Computed values

bismuth scandium oxide (R3c) by DFT (PBEsol) → volume per atom 13.5 Å^3/atom; vs measured: BiScO3 (C2): volume 13.73 Å³/atom (diffraction)
strontium dioxide (Fm-3m), at 4 GPa by rev-vdW-DF2 (remark: doubtful: a missing or small moment may come from starting with too little spin, or none) → N(E) within ~0.2 eV of E$_{F}$ 2.518 states/eV per atom, Fermi velocity averaged over the Fermi surface 1.572 10⁵ m/s, enthalpy difference with respect to the I4/mmm structure 830.1 meV atom⁻¹
aluminium monoselenide, 2D slab by r2SCAN meta-GGA → ionization energy 5.32 eV
ordered In$_{0.5}$Ga$_{0.5}$P (Cm), at 0.5 GPa by r2SCAN meta-GGA → harmonic average of the effective mass of holes over crystal directions 0.212 mₑ
tetragonal SrCuO$_{2}$ by DFT (PBE) → K$_{0}$ 110 GPa
ordered Ge$_{0.2}$Si$_{0.8}$C (P3m1), on the lattice of SnSi4C5 by GFN1-xTB (tight binding) → harmonic average of the effective mass of holes over crystal directions 0.775 mₑ
Sr$_{2}$ZrSnO$_{6}$ (I4/m) by RPBE (remark: doubtful) → harmonic average of the effective mass of holes over crystal directions 2.411 mₑ
wurtzite gallium mononitride (P6$_{3}$mc) by HSE06@PBE → theoretical energy gap 3.21 eV; vs measured: band gap 3.39 eV (wurtzite, 298 K)
LaYSc$_{2}$O$_{6}$ (P4/mmm) by MACE-MPA-0 (machine-learned potential) → lowest zone-center optical phonon frequency (negative if imaginary) -287.5 cm⁻¹
zirconium chloride (P2/c), at 1.5 GPa by PBE+D2 → average electron effective mass 2.21 mₑ
ordered In$_{0.6}$Ga$_{0.4}$ (C2/m) by MACE-MPA-0 (machine-learned potential) (remark: doubtful) → K$_{0}$ 40 GPa
Ba$_{2}$AgAuP$_{2}$ (P-6m2) by PET-OMat-S (machine-learned potential) (remark: without LO-TO splitting) → top zone-centre optical mode 203 cm⁻¹
SrAg$_{2}$Sn$_{2}$ (I4/mmm) by DFT-LDA → E$_{f}$ -0.41 eV atom⁻¹
ScSbSeTe$_{2}$, 2D slab, +4% biaxial strain in its plane by DFT (PBEsol) (remark: doubtful) → ionization energy 5.51 eV
Ge2BiSb3Te8 (Cm), +3% uniaxial strain along [010], other dimensions held by DFT (PBEsol) → mean NN distance 2.976 Å, distance from antimony to the closest atom in its first coordination shell 3.008 Å, longest Sb bond length in the first coordination shell 3.295 Å
MgZn3S2Se2 (P3m1) by SevenNet-0 (machine-learned potential) → volume per atom 22.7 Å^3/atom